First-principles data

Li3CrCl6 (lithium chromium chloride) (space group C2/m, No. 12) by r2SCAN+rVV10 => atomic volume 19.1 Å³/atom
Sr3Ca9La6Os2 (space group P-6m2) by r²SCAN => atomic volume 41.9 Å³/atom
Cs3NiCl5 (space group P63/mcm) by r2SCAN+U => ΔE_f -1.76 eV atom⁻¹
YCrO4 (yttrium chromium oxide) (space group I41/amd, No. 141) by r²SCAN => atomic volume 13.2 Å³/atom [measured: volume = 13.17 Å³/atom (diffraction)]